Calculated properties

We ran r2SCAN on the (010) Sb4Se3Te3 surface (space group C2/m, monoclinic) (8.3 Å thick layer) and found that its ionization potential is 5.05 eV.
We ran PBE on the (10-10) wurtzite InN surface (6.2 Å thick layer) and found that its ionization potential is 5.20 eV.
We ran PBE on the (11-20) surface of MgSnAs2 (space group R3m) (4.3 Å film) and found that its ionization potential is 5.39 eV.
When the (11-20) ferroelectric TaLiO3 surface (space group R3c, rhombohedral) (5.2 Å thick layer) is calculated with WC, the ionization potential is 6.17 eV.
We ran revPBE on the (11-20) In2NAs surface (space group P3m1, trigonal) (7.7 Å thick layer) and found that its ionization potential is 4.69 eV.
We ran HSE03 on the (0001) hexagonal Na3P surface (space group P63/mmc, hexagonal) (17.7 Å thick layer) and found that its ionization potential is 2.92 eV.
In the lab, TiO2 (P42/mnm) shows an ionisation energy of 7.57 eV (single crystal, (001) face, UPS work function plus XPS valence-band edge). We ran PBE on the (001) surface of TiO2(B) (space group C2/m) (6.3 Å film) and found that its ionization potential is 6.88 eV.
When the (001) perovskite LuLaO3 surface (5.8 Å thick layer) is calculated with PBEsol, the ionization potential is 5.34 eV.